First-principles data

Calculations on indium(II) sulfide (InS) (No. 58) with PBE yield a bulk modulus of 18 GPa. Calculations on 1T-SnSe2 (P-3m1) (+1.5% shear strain between [1-100] and [11-20]) with PBE+D3 yield an energy relative to the unstrained cell of 0.697 meV/atom and a shear stress of 0.553 GPa. Calculations on Cd₂PI (No. 160) ((0001) biaxial strain, ε = -1%) with LDA yield an energy relative to the unstrained cell of 2.042 meV/atom and a mean in-plane stress, positive in tension of -1.112 GPa. With PW91, we obtain for Ag2SnBr6 (Fm-3m) a hole mass (harmonic mean over directions) of 0.998 m_e. With PBE+D3(BJ), we obtain for PbSiP2 (R3m) (+0.8% biaxial strain in the (0001) plane) a calculated band gap of 0.25 eV. Calculations on SnSSe (No. 186) ((0001) biaxial strain, ε = +1.5%) with PBE+D3(BJ) yield a volume of 24.6 Å³/atom. As measured, BaTiO3 (P4mm) has a formation enthalpy of -1660 kJ/mol, or -3.441 eV/atom (298 K, Barin's thermochemical tables). Calculations on BaTiO3 (Amm2) with PBEsol (remark: doubtful: it includes the strain energy of another functional's geometry) yield an energy of formation of -3.18 eV/atom. Calculations on Sn2Si3C4Ge (Cm) (+3% biaxial strain in the (001) plane) with r²SCAN yield a lattice constant a of 6.104 Å, a lattice constant b of 3.529 Å, a lattice constant c of 14.29 Å, a density of 4.820 g/cm³, a mean distance to the nearest neighbour of 2.040 Å and a strain normal to the (001) plane of -1.011 %. Calculations on ordered WS₁.₅Se₀.₅ (No. 156) ((0001) biaxial strain, ε = +1.2%) with PBE+D3(BJ) yield a lattice constant a of 3.223 Å, a lattice constant c of 12.24 Å, a density of 8.186 g/cm³, a mean distance to the nearest neighbour of 2.438 Å, a shortest distance from Se to its first shell of neighbours of 2.533 Å and a longest distance from Se to its first shell of neighbours of 2.533 Å. With PBE, we obtain for NbV₂In (No. 40) a longest distance from Nb to its first shell of neighbours of 3.098 Å. Experiment gives CuInO2 (3-layer polytype, R-3m) a highest zone-centre phonon of 678 cm⁻¹ (powder, Raman). Calculations on 2H-copper indium oxide with PBE (remark: without LO-TO splitting) yield a top optical phonon of 673 cm-1. Calculations on ScBN₂ (No. 8) with rVV10 yield a volume of 9.8 Å³/atom. Calculations on ordered Sn₀.₇₅Si₀.₂₅ (No. 156) (under biaxial strain of -3% in the (0001) plane, other dimensions fixed) with PBE yield an energy relative to the unstrained cell of 22.42 meV/atom and a mean in-plane stress, positive in tension of -3.656 GPa. Experiment gives CdTe (P63mc) a band gap of 1.47 eV (film, UV-Vis absorption). With PBE0@PBE, we obtain for hexagonal cadmium(II) telluride (No. 186) (ε = +1% along [11̄00], all other strain components zero) a calculated band gap of 2.20 eV. With PBE, we obtain for CoMnP (No. 189) (P6̄2m symmetry prior to optimization) (remark: doubtful: it includes the strain energy of another functional's geometry) an energy of formation of -0.58 eV/atom. Calculations on Hg₂Cd₂O₃S (No. 123) with PBE yield an energy of formation of -0.74 eV/atom.